hexagonal lanthana, applied [0001]–[1-100] shear of +2.4% / DD-PBE0 / calculated smallest direct gap 5.820 eV [expt.: La2O3 (C-form, Ia-3): optical gap 5.6 eV (film, onset of strong absorption, UV absorption edge)]
selenium (C222<sub>1</sub>), -2% [010] uniaxial strain / HSE12 / calculated smallest direct gap 2.355 eV / hole mass (harmonic mean over directions) 0.829 m_e [expt.: unstrained Se (P3221): smallest direct gap 1.95 eV (at an unstated temperature); unstrained Se (trigonal, P3121): hole mass 1.4 m_e (density-of-states)]
CsNa<sub>2</sub>As (R3m) / HSE / calculated smallest direct gap 0.526 eV
HfRuCl6 (P-31m) / B1WC / calculated smallest direct gap 3.153 eV